Calculated properties

According to r²SCAN, Sc4BiTe2Se (I4/mmm) has a volume of 24.8 Å³ per atom. At the HSE06 level, Fe₃IrN (iron iridium nitride) (#221) (remark: doubtful: it includes the strain energy of another functional's geometry) shows a formation energy of 0.00 eV per atom. According to EAM (force field), intermetallic Co₂Cu₃Ni₃ (#6) has a bulk modulus of 159 GPa. According to LAK, Ba2SrUO6 (Fm-3m) (remark: doubtful) has a hole mass (harmonic mean over directions) of 1.501 m_e. At the r2SCAN+D3(BJ) level, Ca6SO2I6 (P-31m) shows a hole mass (harmonic mean over directions) of 0.602 m_e, a shear modulus (Hill average) of 9.96 GPa, a Young's modulus (Hill average) of 26.42 GPa, an elastic constant C11 of 55.54 GPa and an elastic constant C12 of 32.92 GPa. At the HSE06 level, intermetallic ScAgCuAl (#216) shows a density of states within about 0.2 eV of the Fermi level of 0.280 states/eV per atom and a mean Fermi velocity of 7.849 10⁵ m/s. At the LDA level, CO2 (P42/mnm) (at 4 GPa) (remark: without LO-TO splitting) shows a highest zone-center phonon frequency of 2401 cm⁻¹. As measured, CO2 (alpha-CO2 (cubic), Pa-3) has a highest zone-centre phonon of 2344 cm⁻¹ (film, 65 K, infrared transmission spectroscopy). At the vdW-DF3-opt1 level, CaInI₃ (calcium indium iodide) (#11) shows a formation energy of -1.47 eV per atom.